Calculated properties

- orthorhombic Ag<sub>3</sub>CuRbFr<sub>3</sub> (space group Fmmm): DFT (PBEsol) Hill-averaged shear modulus G<sub>H</sub> 6.06 GPa, VRH-averaged elastic modulus E 15.23 GPa, ω<sub>max</sub>(Γ) of the simulation cell 75.61 1/cm, mixing energy relative to Fr<sub>3</sub>RbAg<sub>4</sub> and Fr<sub>3</sub>RbCu<sub>4</sub> in the Pmmm structure 2.530 meV atom⁻¹, Voigt-Reuss-Hill Poisson ratio ν<sub>VRH</sub> 0.257, longitudinal acoustic velocity (polycrystalline average) 1.748 km s⁻¹
- monoclinic CdLiCsO<sub>2</sub> (space group C2/m): DFT (PBEsol) Hill-averaged shear modulus G<sub>H</sub> 13.99 GPa, VRH-averaged elastic modulus E 38.27 GPa, Voigt-Reuss-Hill Poisson ratio ν<sub>VRH</sub> 0.368, longitudinal acoustic velocity (polycrystalline average) 3.475 km s⁻¹, aggregate shear-wave velocity V<sub>S</sub> 1.589 km s⁻¹, Debye temperature derived from elastic moduli 207.2 K
- orthorhombic ZnBeSe<sub>2</sub> (space group Pmc2<sub>1</sub>): DFT (PBEsol) Hill-averaged shear modulus G<sub>H</sub> 37.81 GPa, VRH-averaged elastic modulus E 96.46 GPa, Voigt-Reuss-Hill Poisson ratio ν<sub>VRH</sub> 0.276, longitudinal acoustic velocity (polycrystalline average) 4.971 km s⁻¹, aggregate shear-wave velocity V<sub>S</sub> 2.767 km s⁻¹, Debye temperature derived from elastic moduli 340.7 K
- ZnSnO3 (space group R-3c): MACE-MPA-0 (machine-learned potential) Hill-averaged shear modulus G<sub>H</sub> 78.69 GPa, VRH-averaged elastic modulus E 204.0 GPa, elastic modulus C<sub>11</sub> 315.6 GPa, elastic modulus C<sub>12</sub> 148.1 GPa, elastic modulus C<sub>13</sub> 105.8 GPa, elastic modulus C<sub>33</sub> 204.0 GPa
- cubic barium metastannate (space group Pm-3m): HSE06 hybrid DFT (remark: doubtful: two programs disagree under PBEsol) Hill-averaged shear modulus G<sub>H</sub> 102.1 GPa, VRH-averaged elastic modulus E 251.6 GPa, Voigt-Reuss-Hill Poisson ratio ν<sub>VRH</sub> 0.232, longitudinal acoustic velocity (polycrystalline average) 6.377 km s⁻¹, aggregate shear-wave velocity V<sub>S</sub> 3.766 km s⁻¹, Debye temperature derived from elastic moduli 515.1 K [expt.: shear modulus 99.9 GPa (cubic, ceramic, 298 K, about 95% dense), Young's modulus 244 GPa (ceramic, 298 K, 95% dense), Poisson's ratio 0.221 (polycrystal, 95% dense, ultrasonic pulse-echo), longitudinal speed of sound 6373 m/s, or 6.373 km/s (cubic, ceramic, ultrasonic pulse-echo), transverse speed of sound 3333 m/s (cubic, single crystal, 298 K, flux-grown), Debye temperature 497 K (cubic, single crystal, calorimetric, undoped, flux-grown, specific heat)]
- tetragonal Ag<sub>4</sub>Au<sub>4</sub>Pd (space group I4/mmm): PET-MAD-S 1.6 (machine-learned potential) Hill-averaged shear modulus G<sub>H</sub> 29.42 GPa, VRH-averaged elastic modulus E 80.99 GPa, elastic modulus C<sub>11</sub> 152.4 GPa, elastic modulus C<sub>12</sub> 77.23 GPa, elastic modulus C<sub>13</sub> 97.52 GPa, elastic modulus C<sub>33</sub> 132.2 GPa
- In3Al2P5 (space group Cm): PET-MAD-S 1.6 (machine-learned potential) Hill-averaged shear modulus G<sub>H</sub> 36.09 GPa, VRH-averaged elastic modulus E 92.35 GPa, Voigt-Reuss-Hill Poisson ratio ν<sub>VRH</sub> 0.280, calculated Vickers hardness (empirical relation) 5.449 GPa, longitudinal acoustic velocity (polycrystalline average) 5.488 km s⁻¹, aggregate shear-wave velocity V<sub>S</sub> 3.036 km s⁻¹
- rhombohedral Sr<sub>3</sub>Bi<sub>2</sub> (tristrontium dibismuthide) (space group R-3): DFT (PBEsol) Hill-averaged shear modulus G<sub>H</sub> 17.16 GPa, VRH-averaged elastic modulus E 42.96 GPa, elastic modulus C<sub>11</sub> 56.99 GPa, elastic modulus C<sub>12</sub> 22.60 GPa, elastic modulus C<sub>13</sub> 14.90 GPa
- TiVS2 (space group P-31m): PET-OMat-S (machine-learned potential) Hill-averaged shear modulus G<sub>H</sub> 103.7 GPa, VRH-averaged elastic modulus E 245.6 GPa, ω<sub>max</sub>(Γ) of the simulation cell 389.4 1/cm, mixing energy relative to TiS and VS in the P63/mmc structure 9.048 meV atom⁻¹, Voigt-Reuss-Hill Poisson ratio ν<sub>VRH</sub> 0.185, longitudinal acoustic velocity (polycrystalline average) 7.473 km s⁻¹
- monoclinic LiRbH<sub>2</sub>Br<sub>2</sub>Cl<sub>2</sub> (space group C2): r2SCAN meta-GGA Hill-averaged shear modulus G<sub>H</sub> 6.30 GPa, VRH-averaged elastic modulus E 16.22 GPa, ω<sub>max</sub>(Γ) of the simulation cell 1472 1/cm, mixing energy relative to RbLiH<sub>2</sub>Cl<sub>4</sub> and RbLiH<sub>2</sub>Br<sub>4</sub> in the I222 structure -4.748 meV atom⁻¹, Voigt-Reuss-Hill Poisson ratio ν<sub>VRH</sub> 0.287, longitudinal acoustic velocity (polycrystalline average) 2.811 km s⁻¹
- MgSn2Sb2 (space group Cmc21): DFT (PBEsol) Hill-averaged shear modulus G<sub>H</sub> 12.55 GPa, VRH-averaged elastic modulus E 33.62 GPa, Voigt-Reuss-Hill Poisson ratio ν<sub>VRH</sub> 0.340, longitudinal acoustic velocity (polycrystalline average) 2.908 km s⁻¹, aggregate shear-wave velocity V<sub>S</sub> 1.433 km s⁻¹, Debye temperature derived from elastic moduli 158.8 K
- rhombohedral Cu<sub>3</sub>Fr<sub>3</sub>Sb<sub>2</sub> (space group R-3m): HSE06 hybrid DFT Hill-averaged shear modulus G<sub>H</sub> 4.87 GPa, VRH-averaged elastic modulus E 13.26 GPa, elastic modulus C<sub>11</sub> 24.26 GPa, elastic modulus C<sub>12</sub> 9.11 GPa, elastic modulus C<sub>13</sub> 12.02 GPa, elastic modulus C<sub>33</sub> 32.45 GPa
- triclinic Sn<sub>2</sub>Hg<sub>2</sub>Ag<sub>4</sub>SeS<sub>7</sub> (space group P1): SevenNet-0 (machine-learned potential) Hill-averaged shear modulus G<sub>H</sub> 9.04 GPa, VRH-averaged elastic modulus E 25.47 GPa, ω<sub>max</sub>(Γ) of the simulation cell 309.6 1/cm, mixing energy relative to Ag<sub>2</sub>HgSnSe<sub>4</sub> and Ag<sub>2</sub>HgSnS<sub>4</sub> in the Pmn21 structure -0.120 meV atom⁻¹, Voigt-Reuss-Hill Poisson ratio ν<sub>VRH</sub> 0.408, longitudinal acoustic velocity (polycrystalline average) 3.270 km s⁻¹
- tetragonal Al<sub>6</sub>Cu<sub>2</sub>RuCo<sub>3</sub> (space group I4mm): PET-OMat-S (machine-learned potential) Hill-averaged shear modulus G<sub>H</sub> 76.22 GPa, VRH-averaged elastic modulus E 195.9 GPa, ω<sub>max</sub>(Γ) of the simulation cell 371.3 1/cm, mixing energy relative to Ru<sub>2</sub>CuAl<sub>3</sub> and Co<sub>2</sub>CuAl<sub>3</sub> in the P4/mmm structure 7.423 meV atom⁻¹, Voigt-Reuss-Hill Poisson ratio ν<sub>VRH</sub> 0.285, longitudinal acoustic velocity (polycrystalline average) 6.366 km s⁻¹
- hexagonal Ir<sub>3</sub>Mn (space group P6<sub>3</sub>/mmc): PET-OMat-S (machine-learned potential) (remark: not the ground state) Hill-averaged shear modulus G<sub>H</sub> 133.5 GPa, VRH-averaged elastic modulus E 330.3 GPa, elastic modulus C<sub>11</sub> 401.8 GPa, elastic modulus C<sub>12</sub> 83.11 GPa, elastic modulus C<sub>13</sub> 126.6 GPa, elastic modulus C<sub>33</sub> 410.5 GPa
- triclinic Cd<sub>4</sub>As<sub>3</sub>P<sub>5</sub> (space group P1): SevenNet-l3i5 (machine-learned potential) Hill-averaged shear modulus G<sub>H</sub> 14.15 GPa, VRH-averaged elastic modulus E 38.57 GPa, ω<sub>max</sub>(Γ) of the simulation cell 399.2 1/cm, mixing energy relative to CdP<sub>2</sub> and CdAs<sub>2</sub> in the Pna21 structure 24.66 meV atom⁻¹, Voigt-Reuss-Hill Poisson ratio ν<sub>VRH</sub> 0.363, longitudinal acoustic velocity (polycrystalline average) 3.861 km s⁻¹
- tetragonal HgCd<sub>2</sub>PbSe<sub>4</sub> (space group I-42m): MACE-MPA-0 (machine-learned potential) Hill-averaged shear modulus G<sub>H</sub> 5.79 GPa, VRH-averaged elastic modulus E 16.44 GPa, elastic modulus C<sub>11</sub> 41.31 GPa, elastic modulus C<sub>12</sub> 31.07 GPa, elastic modulus C<sub>13</sub> 30.78 GPa, elastic modulus C<sub>33</sub> 39.91 GPa
- trigonal FeMgCs<sub>2</sub>H<sub>6</sub> (space group P-3m1): HSE06 hybrid DFT Hill-averaged shear modulus G<sub>H</sub> 13.20 GPa, VRH-averaged elastic modulus E 33.00 GPa, elastic modulus C<sub>11</sub> 36.09 GPa, elastic modulus C<sub>12</sub> 14.96 GPa, elastic modulus C<sub>13</sub> -0.10 GPa, elastic modulus C<sub>33</sub> 109.0 GPa
- tetragonal Zn<sub>4</sub>Zr<sub>5</sub>Sc (space group P4/mmm): PET-MAD-S 1.6 (machine-learned potential) (remark: doubtful: it relaxed to a cell whose proportions differ from the given one's by over 8%) Hill-averaged shear modulus G<sub>H</sub> 26.60 GPa, VRH-averaged elastic modulus E 72.85 GPa, elastic modulus C<sub>11</sub> 117.6 GPa, elastic modulus C<sub>12</sub> 73.76 GPa, elastic modulus C<sub>13</sub> 86.84 GPa, elastic modulus C<sub>33</sub> 105.6 GPa
- Ti5WCo4 (space group P4/mmm): SevenNet-l3i5 (machine-learned potential) Hill-averaged shear modulus G<sub>H</sub> 22.42 GPa, VRH-averaged elastic modulus E 64.36 GPa, elastic modulus C<sub>11</sub> 202.4 GPa, elastic modulus C<sub>12</sub> 144.8 GPa, elastic modulus C<sub>13</sub> 151.2 GPa, elastic modulus C<sub>33</sub> 193.3 GPa
- tetragonal In<sub>5</sub>As<sub>4</sub>Sb (space group I-4): MACE-MPA-0 (machine-learned potential) Hill-averaged shear modulus G<sub>H</sub> 18.60 GPa, VRH-averaged elastic modulus E 49.38 GPa, elastic modulus C<sub>11</sub> 67.73 GPa, elastic modulus C<sub>12</sub> 34.51 GPa, elastic modulus C<sub>13</sub> 40.82 GPa, elastic modulus C<sub>33</sub> 61.40 GPa
- rhombohedral Zr<sub>4</sub>SeS<sub>7</sub> (space group R3m): DFT (PBEsol) Hill-averaged shear modulus G<sub>H</sub> 27.90 GPa, VRH-averaged elastic modulus E 68.43 GPa, ω<sub>max</sub>(Γ) of the simulation cell 325.8 1/cm, mixing energy relative to ZrS<sub>2</sub> and ZrSe<sub>2</sub> in the Fd-3m structure 0.034 meV atom⁻¹, Voigt-Reuss-Hill Poisson ratio ν<sub>VRH</sub> 0.226, longitudinal acoustic velocity (polycrystalline average) 4.422 km s⁻¹
- LuPd3Au (space group Cm): PET-OMat-S (machine-learned potential) Hill-averaged shear modulus G<sub>H</sub> 40.00 GPa, VRH-averaged elastic modulus E 108.9 GPa, ω<sub>max</sub>(Γ) of the simulation cell 153.0 1/cm, mixing energy relative to LuPd<sub>4</sub> and LuAu<sub>4</sub> in the I4/m structure -18.70 meV atom⁻¹, Voigt-Reuss-Hill Poisson ratio ν<sub>VRH</sub> 0.362, longitudinal acoustic velocity (polycrystalline average) 3.734 km s⁻¹
- orthorhombic Cu<sub>2</sub>Pb<sub>3</sub>SrO<sub>4</sub>F<sub>4</sub> (space group Amm2): SevenNet-l3i5 (machine-learned potential) Hill-averaged shear modulus G<sub>H</sub> 28.09 GPa, VRH-averaged elastic modulus E 74.01 GPa, ω<sub>max</sub>(Γ) of the simulation cell 380.7 1/cm, mixing energy relative to Sr<sub>2</sub>CuO<sub>2</sub>F<sub>2</sub> and Pb<sub>2</sub>CuO<sub>2</sub>F<sub>2</sub> in the I4/mmm structure -6.383 meV atom⁻¹, Voigt-Reuss-Hill Poisson ratio ν<sub>VRH</sub> 0.317, longitudinal acoustic velocity (polycrystalline average) 3.743 km s⁻¹
- BaSrSi (space group F-43m): DFT (PBEsol) Hill-averaged shear modulus G<sub>H</sub> 12.39 GPa, VRH-averaged elastic modulus E 32.00 GPa, elastic modulus C<sub>11</sub> 53.01 GPa, elastic modulus C<sub>12</sub> 11.87 GPa, elastic modulus C<sub>44</sub> 8.71 GPa, Voigt-Reuss-Hill Poisson ratio ν<sub>VRH</sub> 0.291
- tetragonal HfGeO<sub>4</sub> (hafnium germanate) (space group I4<sub>1</sub>/amd): MACE-MPA-0+D3(BJ) (machine-learned potential) Hill-averaged shear modulus G<sub>H</sub> 79.51 GPa, VRH-averaged elastic modulus E 211.8 GPa, elastic modulus C<sub>11</sub> 363.2 GPa, elastic modulus C<sub>12</sub> 85.93 GPa, elastic modulus C<sub>13</sub> 142.3 GPa, elastic modulus C<sub>33</sub> 443.9 GPa
- MnFe2Ni (space group P4mm): PET-OMat-S (machine-learned potential) Hill-averaged shear modulus G<sub>H</sub> 91.67 GPa, VRH-averaged elastic modulus E 204.5 GPa, elastic modulus C<sub>11</sub> 267.4 GPa, elastic modulus C<sub>12</sub> -38.28 GPa, elastic modulus C<sub>13</sub> 52.76 GPa, elastic modulus C<sub>33</sub> 134.7 GPa
- monoclinic InNb<sub>2</sub>Ti<sub>2</sub> (space group C2/m): PET-OMAD-S (machine-learned potential) Hill-averaged shear modulus G<sub>H</sub> 35.65 GPa, VRH-averaged elastic modulus E 96.96 GPa, Voigt-Reuss-Hill Poisson ratio ν<sub>VRH</sub> 0.360, longitudinal acoustic velocity (polycrystalline average) 4.699 km s⁻¹, aggregate shear-wave velocity V<sub>S</sub> 2.199 km s⁻¹, Debye temperature derived from elastic moduli 282.0 K
- rhombohedral Pb<sub>4</sub>MgS<sub>2</sub>Se<sub>3</sub> (space group R3m): DFT (PBEsol) Hill-averaged shear modulus G<sub>H</sub> 29.18 GPa, VRH-averaged elastic modulus E 75.01 GPa, elastic modulus C<sub>11</sub> 90.61 GPa, elastic modulus C<sub>12</sub> 37.62 GPa, elastic modulus C<sub>13</sub> 45.08 GPa, elastic modulus C<sub>33</sub> 86.85 GPa
- monoclinic SnTiMg<sub>2</sub>Cu<sub>4</sub>S<sub>2</sub>Te<sub>6</sub> (space group Cm): PET-OMat-S (machine-learned potential) Hill-averaged shear modulus G<sub>H</sub> 16.23 GPa, VRH-averaged elastic modulus E 43.86 GPa, ω<sub>max</sub>(Γ) of the simulation cell 367.0 1/cm, mixing energy relative to Cu<sub>2</sub>MgSnSTe<sub>3</sub> and Cu<sub>2</sub>MgTiSTe<sub>3</sub> in the Cm structure 0.910 meV atom⁻¹, Voigt-Reuss-Hill Poisson ratio ν<sub>VRH</sub> 0.351, longitudinal acoustic velocity (polycrystalline average) 3.781 km s⁻¹
- CoNi2Cu2Al5 (space group P4mm): PET-OMat-S (machine-learned potential) Hill-averaged shear modulus G<sub>H</sub> 55.97 GPa, VRH-averaged elastic modulus E 148.4 GPa, elastic modulus C<sub>11</sub> 172.7 GPa, elastic modulus C<sub>12</sub> 128.8 GPa, elastic modulus C<sub>13</sub> 127.1 GPa, elastic modulus C<sub>33</sub> 168.8 GPa
- tetragonal PdPtHf<sub>4</sub> (space group P4/mmm): PET-OMat-S (machine-learned potential) Hill-averaged shear modulus G<sub>H</sub> 47.40 GPa, VRH-averaged elastic modulus E 127.7 GPa, elastic modulus C<sub>11</sub> 212.6 GPa, elastic modulus C<sub>12</sub> 107.0 GPa, elastic modulus C<sub>13</sub> 121.1 GPa, elastic modulus C<sub>33</sub> 148.9 GPa